Simulation summary

We ran hybrid DFT (HSE06) on NiAs-type barium oxide (P6$_{3}$/mmc, no. 194) (-2% biaxial strain in the (11-20) plane) and found that its lattice parameter a is 3.743 Å, its cell length c is 6.463 Å, its theoretical density is 6.372 g/cm^3, its mean nearest-neighbour distance is 2.680 Å, its distance from oxygen to the closest atom in its first coordination shell is 2.680 Å and its longest O–neighbour distance in the first coordination sphere is 2.733 Å. Experimentally, unstrained BaO (halite, Fm-3m) has a density of 6.09 g/cm³ (calculated from molar volume).

When Sc$_{2}$HfGa$_{5}$ (I4mm, no. 107) is calculated with DFT-PBEsol, the lattice parameter a is 6.274 Å, the cell length c is 7.107 Å, the theoretical density is 7.324 g/cm^3 and the mean nearest-neighbour distance is 2.697 Å.

We ran DFT (r2SCAN) on SrGe2 (R-3m) and found that its lattice parameter a is 4.065 Å, its cell length c is 16.72 Å, its theoretical density is 4.850 g/cm^3 and its mean nearest-neighbour distance is 2.804 Å.

When CaAu2In (I4/mmm) is calculated with DFT (r2SCAN), the lattice parameter a is 4.940 Å, the cell length c is 6.975 Å, the theoretical density is 10.71 g/cm^3, the mean nearest-neighbour distance is 3.024 Å and the mean Au–neighbor distance (8 nearest neighbors) is 3.024 Å.

When BeHg$_{3}$Se$_{2}$Te$_{2}$ (Pmm2, no. 25) is calculated with DFT (r2SCAN), the lattice parameter a is 4.263 Å, the unit-cell edge length b is 4.316 Å, the cell length c is 12.58 Å, the theoretical density is 7.345 g/cm^3 and the mean nearest-neighbour distance is 2.613 Å.

When GeBi$_{2}$SeTe$_{3}$ (R3m, no. 160) is calculated with r²SCAN+rVV10, the lattice parameter a is 4.265 Å, the cell length c is 41.60 Å, the theoretical density is 7.238 g/cm^3, the mean nearest-neighbour distance is 2.958 Å, the distance from germanium to the closest atom in its first coordination shell is 2.829 Å and the longest Ge–neighbour distance in the first coordination sphere is 3.197 Å.

When Ti$_{3}$Cu$_{4}$ (I4/mmm, no. 139) (+2% biaxial strain in the (001) plane) is calculated with DFT (r2SCAN), the lattice parameter a is 3.177 Å, the cell length c is 19.42 Å, the theoretical density is 6.740 g/cm^3, the mean nearest-neighbour distance is 2.601 Å, the distance from titanium to the closest atom in its first coordination shell is 2.617 Å and the longest Ti–neighbour distance in the first coordination sphere is 3.177 Å. In experiments on unstrained Ti3Cu4 (I4/mmm), a = 3.12, c = 19.94 Å (diffraction).

When AgHg$_{2}$BSe$_{2}$S$_{2}$ (Pmn2$_{1}$, no. 31) is calculated with DFT-PBEsol, the lattice parameter a is 7.921 Å, the unit-cell edge length b is 6.751 Å, the cell length c is 6.513 Å, the theoretical density is 7.074 g/cm^3 and the mean nearest-neighbour distance is 2.183 Å.

We ran DFT (r2SCAN) on ZrTiSi (P4/nmm) and found that its lattice parameter a is 3.795 Å, its cell length c is 7.338 Å, its theoretical density is 5.254 g/cm^3 and its mean nearest-neighbour distance is 2.711 Å.

We ran r²SCAN+rVV10 on germanium monoxide (Imm2, no. 44) and found that its lattice parameter a is 2.956 Å, its cell length c is 4.137 Å, its theoretical density is 3.711 g/cm^3, its mean nearest-neighbour distance is 1.934 Å, its distance from oxygen to the closest atom in its first coordination shell is 1.934 Å and its longest O–neighbour distance in the first coordination sphere is 1.945 Å.

When Mg$_{2}$In$_{3}$ (R$\bar{3}$m, no. 166) is calculated with DFT-PBEsol, the lattice parameter a is 3.363 Å, the cell length c is 35.88 Å, the theoretical density is 5.573 g/cm^3 and the mean nearest-neighbour distance is 3.064 Å.

When Mg$_{2}$CdI$_{6}$ (C2/m, no. 12) is calculated with HSE06+D3, the lattice parameter a is 18.65 Å, the unit-cell edge length b is 4.194 Å, the cell length c is 8.617 Å, the theoretical density is 4.711 g/cm^3, the mean nearest-neighbour distance is 2.926 Å and the β (conventional cell) is 105.2 degrees.

When ordered Sr$_{0.2}$Ca$_{0.8}$O (C2/m, no. 12) (-0.8% biaxial strain in the (001) plane) is calculated with DFT (r2SCAN), the lattice parameter a is 11.34 Å, the unit-cell edge length b is 3.413 Å, the cell length c is 8.469 Å, the theoretical density is 3.808 g/cm^3, the mean nearest-neighbour distance is 2.374 Å and the distance from calcium to the closest atom in its first coordination shell is 2.352 Å.

We ran hybrid DFT (HSE06) on cesium bismuth bromide (P$\bar{3}$m1, no. 164) (+3% biaxial strain in the (0001) plane) and found that its lattice parameter a is 8.394 Å, its cell length c is 9.814 Å, its theoretical density is 4.258 g/cm^3, its mean nearest-neighbour distance is 3.070 Å, its distance from bromine to the closest atom in its first coordination shell is 2.729 Å and its longest Br–neighbour distance in the first coordination sphere is 3.022 Å. Experimentally, unstrained Cs3Bi2Br9 (P-3m1) has a density of 4.65 g/cm³. Experimentally, unstrained Cs3Bi2Br9 (layered vacancy-ordered triple perovskite, P-3m1) has a = 7.985 Å (powder XRD).

We ran DFT (r2SCAN) on BaCu$_{2}$Si$_{2}$N (I4/mmm, no. 139) and found that its lattice parameter a is 4.084 Å, its cell length c is 11.89 Å, its theoretical density is 5.600 g/cm^3 and its mean nearest-neighbour distance is 2.142 Å.

We ran r²SCAN+D3(BJ) on CuC$_{2}$NH$_{2}$Br (P$\bar{1}$, no. 2) (-1.2% biaxial strain in the (010) plane) and found that its lattice parameter a is 3.740 Å, its unit-cell edge length b is 7.011 Å, its cell length c is 7.642 Å, its theoretical density is 3.300 g/cm^3, its mean nearest-neighbour distance is 1.445 Å and its distance from hydrogen to the closest atom in its first coordination shell is 1.082 Å. Measurements on CuC2NH2Br (P-1) find a = 3.901, b = 6.928, c = 7.731 Å (120 K, X-ray diffraction, on the paper's own axes).

We ran DFT (r2SCAN) on Ti$_{3}$Te (Pm$\bar{3}$n, no. 223) and found that its lattice parameter a is 5.181 Å, its theoretical density is 6.478 g/cm^3, its mean nearest-neighbour distance is 2.667 Å and its minimum distance from Ti to any other atom is 2.590 Å.

When Hf2SnSe6 (P-3m1) (+0.5% biaxial strain in the (0001) plane) is calculated with HSE06+D3, the lattice parameter a is 3.782 Å, the cell length c is 19.00 Å, the theoretical density is 6.698 g/cm^3, the mean nearest-neighbour distance is 2.676 Å, the distance from hafnium to the closest atom in its first coordination shell is 2.669 Å and the longest Hf–neighbour distance in the first coordination sphere is 2.670 Å.

We ran hybrid DFT (HSE06) on Sc2Se3 (Pnma) (+3% biaxial strain in the (001) plane) and found that its lattice parameter a is 10.87 Å, its unit-cell edge length b is 3.886 Å, its cell length c is 10.31 Å, its theoretical density is 4.987 g/cm^3, its mean nearest-neighbour distance is 2.752 Å and its distance from selenium to the closest atom in its first coordination shell is 2.728 Å. When unstrained Sc2Se3 (Sc2S3 type, orthorhombic, Fddd) is measured, the density is 4.55 g/cm³ (298 K).

We ran DFT (r2SCAN) on Nb$_{2}$Mo$_{3}$ (R$\bar{3}$m, no. 166) (at 6 GPa) and found that its lattice parameter a is 4.490 Å, its cell length c is 13.83 Å, its theoretical density is 9.773 g/cm^3, its mean nearest-neighbour distance is 2.726 Å, its distance from molybdenum to the closest atom in its first coordination shell is 2.715 Å and its longest Mo–neighbour distance in the first coordination sphere is 2.785 Å.

When CuAlO2 (C2/m) is calculated with hybrid DFT (HSE06), the lattice parameter a is 2.856 Å, the cell length c is 16.96 Å, the theoretical density is 5.095 g/cm^3, the mean nearest-neighbour distance is 1.877 Å and the mean Al–neighbor distance (6 nearest neighbors) is 1.908 Å. When CuAlO2 (rhombohedral, R-3m) is measured, the density is 5.104 g/cm³ (X-ray).

We ran DFT (r2SCAN) on Hf$_{2}$MoIn (P4/mmm, no. 123) (at 4 GPa) and found that its lattice parameter a is 3.423 Å, its cell length c is 6.616 Å, its theoretical density is 12.16 g/cm^3, its mean nearest-neighbour distance is 2.890 Å, its distance from molybdenum to the closest atom in its first coordination shell is 2.845 Å and its longest Mo–neighbour distance in the first coordination sphere is 2.845 Å.

We ran DFT (r2SCAN) on ZrPtNiZn (I$\bar{4}$m2, no. 119) and found that its lattice parameter a is 4.426 Å, its cell length c is 6.260 Å, its theoretical density is 11.12 g/cm^3 and its mean nearest-neighbour distance is 2.710 Å.

When Sn$_{2}$PtS$_{3}$Se$_{3}$ (P3m1, no. 156) (-2.4% uniaxial strain along [0001]) is calculated with r²SCAN+D3(BJ), the lattice parameter a is 3.711 Å, the cell length c is 17.02 Å, the theoretical density is 6.261 g/cm^3, the mean nearest-neighbour distance is 2.562 Å, the distance from sulfur to the closest atom in its first coordination shell is 2.437 Å and the longest S–neighbour distance in the first coordination sphere is 2.586 Å.

We ran DFT (r2SCAN) on Ir$_{2}$In$_{2}$B (Immm, no. 71) and found that its lattice parameter a is 3.315 Å, its unit-cell edge length b is 5.599 Å, its cell length c is 8.591 Å, its theoretical density is 13.01 g/cm^3, its mean nearest-neighbour distance is 2.403 Å and its distance from iridium to the closest atom in its first coordination shell is 2.121 Å.

We ran r²SCAN+D3(BJ) on β-V2O5 (P21/m) and found that its lattice parameter a is 6.267 Å, its unit-cell edge length b is 3.535 Å, its cell length c is 7.088 Å, its theoretical density is 3.847 g/cm^3, its mean nearest-neighbour distance is 1.688 Å and its β (conventional cell) is 90.38 degrees. Experimentally, it has a = 7.114 Å (beta, monoclinic high-pressure polymorph, powder, crystal structure data from earlier work, on the paper's own axes). Experimentally, V2O5 (orthorhombic, Pmmn) has a density of 3.35 g/cm³.

When Al2Te2BrI (Cm) is calculated with HSE06+D3, the lattice parameter a is 15.68 Å, the unit-cell edge length b is 4.111 Å, the cell length c is 7.460 Å, the theoretical density is 3.899 g/cm^3, the mean nearest-neighbour distance is 2.467 Å and the β (conventional cell) is 113.9 degrees.

We ran DFT (r2SCAN) on Ba$_{2}$ZrPbO$_{6}$ (Fm$\bar{3}$m, no. 225) (-1% uniaxial strain along [111]) and found that its lattice parameter a is 8.470 Å, its theoretical density is 7.314 g/cm^3, its mean nearest-neighbour distance is 2.268 Å, its distance from barium to the closest atom in its first coordination shell is 2.980 Å, its longest Ba–neighbour distance in the first coordination sphere is 3.007 Å and its average strain perpendicular to the loading direction is 0.274 %.

We ran DFT (r2SCAN) on Cd$_{3}$Hg$_{3}$Se$_{5}$Te (P3m1, no. 156) and found that its lattice parameter a is 4.404 Å, its cell length c is 21.56 Å, its theoretical density is 6.703 g/cm^3 and its mean nearest-neighbour distance is 2.678 Å.

We ran HSE06+D3 on hafnium trisulfide (P2$_{1}$/m, no. 11) (+3% uniaxial strain along [100]) and found that its lattice parameter a is 5.231 Å, its unit-cell edge length b is 3.565 Å, its cell length c is 9.083 Å, its theoretical density is 5.425 g/cm^3, its mean nearest-neighbour distance is 2.309 Å and its distance from sulfur to the closest atom in its first coordination shell is 2.057 Å. In experiments on HfS3 (monoclinic ZrSe3-type, P21/m), a = 5.114, b = 3.608, c = 8.974 Å (powder XRD, on the paper's own axes). In experiments on unstrained HfS3 (P21/m), the density is 5.7 g/cm³.

When ordered Ta$_{0.5}$Nb$_{0.5}$VO$_{5}$ (Amm2, no. 38) is calculated with DFT (r2SCAN), the lattice parameter a is 6.897 Å, the unit-cell edge length b is 6.915 Å, the cell length c is 9.049 Å, the theoretical density is 4.123 g/cm^3 and the mean nearest-neighbour distance is 1.765 Å.

When ScAgTe$_{2}$ (P$\bar{4}$2$_{1}$m, no. 113) is calculated with DFT (r2SCAN), the lattice parameter a is 6.933 Å, the cell length c is 4.480 Å, the theoretical density is 6.293 g/cm^3 and the mean nearest-neighbour distance is 2.846 Å.